At the DFT-PBEsol level, H-form phosphorus pentoxide shows an E_form of -2.01 eV atom⁻¹. Measurements on it find a formation enthalpy of -2984 kJ/mol (hexagonal, 298 K).
At the DFT-r2SCAN level, eitelite C2MgNa2O6 shows a calculated energy band gap of 5.25 eV.
According to DFT-PBEsol, orthorhombic GdPd (Cmcm, #63) has a volume of 22.0 Å³ per atom. In the lab, it shows a volume of 22.41 Å³/atom (diffraction).
At the DFT-r2SCAN level, C15 Laves phase CeIr2 shows a lattice parameter a of 7.584 Å. When it is measured, a = 7.571 Å (C15 Cu2Mg type).
According to r2SCAN+D3, La2Ti2O7 (P21) has a calculated energy band gap of 3.30 eV. As measured, it has an optical gap of 4.0 eV.
At the r2SCAN+rVV10 level, trigonal bismuth telluroiodide (P3m1, #156) shows a lattice parameter a of 4.357 Å and a c-axis length of 7.012 Å. In the lab, it shows a = 4.31, c = 6.83 Å (CdI2 type (C6)).
According to revPBE+D3, YNiC2 (Amm2) has a volume of 11.8 Å³ per atom.
At the r2SCAN+D3 level, seligmannite AsCuPbS3 shows a static dielectric constant of 19.5. In experiments on it, the static permittivity is 40 (seligmannite, 295 K, at 2 GHz).
At the HISS level, skutterudite cobalt triarsenide (with r2SCAN cell and atomic positions) shows a calculated minimum direct energy gap of 0.99 eV. As measured, it has a band gap of 0.18 eV (polycrystal, approximate, thermal activation, hot-pressed, Hall coefficient vs temperature).
According to RPBE, jamesonite (FePb4S14Sb6) (remark: it relaxed far from the starting structure) has an E_form of -0.30 eV atom⁻¹.
At the LAK level, B33 ZrNi (Cmcm) shows a lattice parameter a of 3.298 Å, a cell parameter along the b axis of 10.214 Å and a c-axis length of 4.121 Å. Experimentally, it has a = 3.268, b = 9.937, c = 4.101 Å (diffraction, on the paper's own axes).
According to PBE+D3, Nd4InSbS9 (P43212) has an E_form of -1.61 eV atom⁻¹.
According to PBE0, gray arsenic (R-3m, #166) (remark: it relaxed far from the starting structure) has a lattice parameter a of 3.574 Å and a c-axis length of 16.694 Å. When it is measured, a = 3.768, c = 10.574 Å (arsenic type).
According to revPBE+D3, tetragonal thallium gallium telluride (I4/mcm, #140) has a longitudinal velocity of sound of 2.69 km s⁻¹, a shear wave velocity of 1.58 km s⁻¹ and a Debye temperature θD of 168 K. Measurements on it find a Debye temperature of 155 K (TlSe type).
According to RPBE, A15 AuZr3 (Pm-3n, #223) has a volume of 21.5 Å³ per atom. Measurements on AuZr3 (Pm-3n) find a volume of 20.64 Å³/atom (diffraction).
At the DFT-HSE06 level, NaCl-type calcium telluride shows an isotropic modulus of rigidity of 25.5 GPa, a Young's modulus (isotropic average) of 62.9 GPa, a Poisson's ratio of a randomly oriented polycrystal of 0.232, a c11 of 87.8 GPa, a c12 of 14.8 GPa and a c13 of 14.8 GPa.